[PBE+U] F6FeLiMg (space group #163): largest spin moment on one atom = 4.430 μB
[MACE-MPA-0 (machine-learned potential)] H2Mg2O5Si (space group #44): lowest optical phonon at the zone centre (negative if imaginary) = 84.31 cm⁻¹
[PBE+U] O7P2V2 (space group #14): net moment = 0.00 μB/atom
[PET-OMat-S (machine-learned potential)] Na3O4Sb (space group #218), biaxial ε_∥ = -2%, (111) plane: volume = 15.5 Å³/atom; vs lab value: unstrained Na3O4Sb (P2/c): volume = 12.21 Å³/atom (diffraction)